DFT results

Task: estimate the PBEsol result for ScNbMo2Fe2 (Imm2, No. 44) (ε_[010] = +1%, uniaxial).
Answer: DOS within ~0.2 eV of EF 1.034 states/eV per atom, energy difference ΔE with respect to the unstrained lattice 0.952 meV/atom and uniaxial stress (tension positive) 2.437 GPa

Task: estimate the revPBE result for Ti2Ga (P6_3/mmc, No. 194).
Answer: DOS within ~0.2 eV of EF 1.220 states/eV per atom

Task: estimate the PBE result for ScCo4Si (P-6m2, No. 187) ((0001)-plane biaxial strain: +2.4%).
Answer: magnetic moment per atom 0.69 μB/atom

Task: estimate the HSE06@PBE result for SrHfO3 (Cmcm, No. 63) (ε_[100] = +1%, uniaxial).
Answer: calculated band-gap energy 5.74 eV
In the lab, unstrained SrHfO3 (cubic perovskite, Pm-3m) shows a band gap of 6.1 eV.

Q: What does PET-OMat-S (machine-learned potential) give for rock-salt LiCl?
A: The atomic volume is 17.0 A^3/atom.
In the lab, LiCl (Fm-3m) shows a volume of 17.00 Å³/atom (diffraction).

Task: estimate the CHGNet 0.3.0 (machine-learned potential) result for rhombohedral BiFeO3 (ε_[1-100] = -1%, uniaxial).
Answer: atomic volume 12.8 A^3/atom
As measured, unstrained BiFeO3 (R3c) has a volume of 12.40 Å³/atom (10 K, diffraction).

Q: What does optB88-vdW give for ordered Hf0.8Zr0.2Se2 (P-3m1, No. 164) (remark: doubtful: it includes the strain energy of another functional's geometry)?
A: The formation energy from the elements is -1.43 eV per atom.

Q: What does PBEsol give for LiF (Pm-3m) (at 6 GPa)?
A: The enthalpy relative to the rock-salt phase is 284.3 meV/atom.